Calculated properties

Experiment gives NiB (Cmcm) a volume of 8.02 Å³/atom (diffraction). HSE06 hybrid DFT gives NiB [Cmcm] a V/N of 7.8 A^3/atom.

r2SCAN meta-GGA predicts that Co2NiPdSi4 [P1] (2 + 2 superlattice) has a V/N of 11.5 A^3/atom.

DFT (PBEsol) predicts that La2Ir3NiAs4 [P-4m2] has a V/N of 18.1 A^3/atom.

r2SCAN meta-GGA gives MgCdY6Al4 [P4/mmm] (1 + 1 superlattice) a V/N of 24.5 A^3/atom.

MACE-MPA-0 (machine-learned potential) gives PdNiCo8 [Pmmn, no. 59] (SL with (m, n) = (2, 2)) a V/N of 11.5 A^3/atom.

rev-vdW-DF2 gives Sn2Hf2S7Te [Cm, no. 8] a V/N of 24.1 A^3/atom.

r2SCAN meta-GGA gives Rb2Pb2AsBi [P3m1, no. 156] a V/N of 39.2 A^3/atom.

DFT (PBEsol) gives TiNbW2C3 [Cm] (1 + 1 superlattice) a V/N of 11.4 A^3/atom.

DFT (PBEsol) predicts that Fe3Cr3N2 [P321, no. 150] (SL with (m, n) = (1, 1)) has a V/N of 9.7 A^3/atom.

HSE06 hybrid DFT predicts that Cu4ScGd [Pmna, no. 53] (SL with (m, n) = (2, 2)) has a V/N of 17.2 A^3/atom.

r2SCAN+SOC predicts that CdMg3Ca2Ba2 [Fmmm, no. 69] (SL with (m, n) = (1, 1)) has a V/N of 35.3 A^3/atom.

DFT (PBEsol) predicts that Ga2Cu2ZrHf [P-6m2, no. 187] (SL with (m, n) = (2, 2)) has a V/N of 15.9 A^3/atom.

r2SCAN meta-GGA predicts that MoNbAs2 [C2, no. 5] (SL with (m, n) = (3, 3)) has a V/N of 16.8 A^3/atom.

DFT (PBEsol) gives AgNiCu4 [Amm2, no. 38] a V/N of 12.1 A^3/atom.

GFN1-xTB (tight binding) gives Nb4Se3S3 [P-1, no. 2] (SL with (m, n) = (2, 2)) a V/N of 17.6 A^3/atom.

HSE06 hybrid DFT gives Ga2Se2S [I41md, no. 109] a V/N of 27.9 A^3/atom.

DFT (PBEsol) gives BaSrMgZnN [Pmm2] (2 + 2 superlattice) a V/N of 24.9 A^3/atom.

SOGGA gives cobalt monosilicide [Pnma, no. 62] a V/N of 11.1 A^3/atom.

MACE-MPA-0 (machine-learned potential) predicts that LiBSe2 [I-42d] has a V/N of 18.1 A^3/atom.

r2SCAN meta-GGA gives Sr3Pb3N2Bi2 [P-3m1, no. 164] (SL with (m, n) = (2, 2)) a V/N of 28.2 A^3/atom.

DFT (PBEsol) predicts that AlWTa2 [P4/mmm, no. 123] has a V/N of 16.6 A^3/atom.

PET-OMat-S (machine-learned potential) predicts that Fe2RbSe2 [I4/mmm] has a V/N of 22.3 A^3/atom.

PET-MAD-S 1.6+D3(BJ) (machine-learned potential) predicts that Zn2Rb2AsP [P-3m1, no. 164] (SL with (m, n) = (2, 2)) has a V/N of 26.5 A^3/atom.

Experiment gives BaZrO3 (Pm-3m) a volume of 14.73 Å³/atom (diffraction). r2SCAN meta-GGA gives cubic BaZrO3 [Pm-3m] a V/N of 14.9 A^3/atom.